Simulation summary

HSE06 predicts that La2MgGeO6 (space group P21/c) has a calculated least direct gap of 6.09 eV, a density of 6.67 g/cm³ and an energy above competing phases of 2 meV/atom. HSE06+D3 gives Cs2Ag2ZrTe4 (space group C222) a calculated least direct gap of 2.26 eV, a calculated band gap with spin-orbit coupling of 1.82 eV, a density of 5.83 g/cm³ and an energy above competing phases of -20 meV/atom. HSE06 gives monoclinic CaSr4O5 (space group C2/m) a calculated least direct gap of 5.00 eV and a calculated band gap with spin-orbit coupling of 4.84 eV. HSE06+D3 predicts that TlTaSe3 (space group Pnma) has a calculated least direct gap of 0.42 eV, a calculated band gap with spin-orbit coupling of 0.41 eV, a density of 8.50 g/cm³ and an energy above competing phases of 9 meV/atom. r2SCAN predicts that monoclinic NiLaTeO6 (space group C2) has a calculated least direct gap of 0.88 eV. HSE06 gives monoclinic Sn2Li2Se3 (space group P2_1/c) a calculated least direct gap of 1.06 eV and a calculated band gap with spin-orbit coupling of 1.04 eV. HSE06 gives monoclinic V2Li6O7 (space group C2/c) a calculated least direct gap of 2.57 eV. HSE06 predicts that Ba5Sc6O14 (space group Cmc21) has a calculated least direct gap of 5.06 eV. r²SCAN0 predicts that B1 strontium oxide has a calculated least direct gap of 5.94 eV, a density of 5.08 g/cm³ and an energy above competing phases of -839 meV/atom. Experimentally, it has a smallest direct gap of 5.79 eV (at X, at an unstated temperature, by optical measurements, on a single crystal) and a density of 4.99 g/cm³ (rock salt, 300 K, X-ray density). HSE06 predicts that rhombohedral ZnMgTeSe (space group R3m) has a calculated least direct gap of 2.48 eV. HSE06 gives BiScO4 (space group C2/c) a calculated least direct gap of 2.60 eV, a density of 7.36 g/cm³ and an energy above competing phases of 113 meV/atom. HSE06 predicts that Ga2SiS (space group I-42d) has a calculated least direct gap of 2.13 eV and a calculated band gap with spin-orbit coupling of 2.05 eV.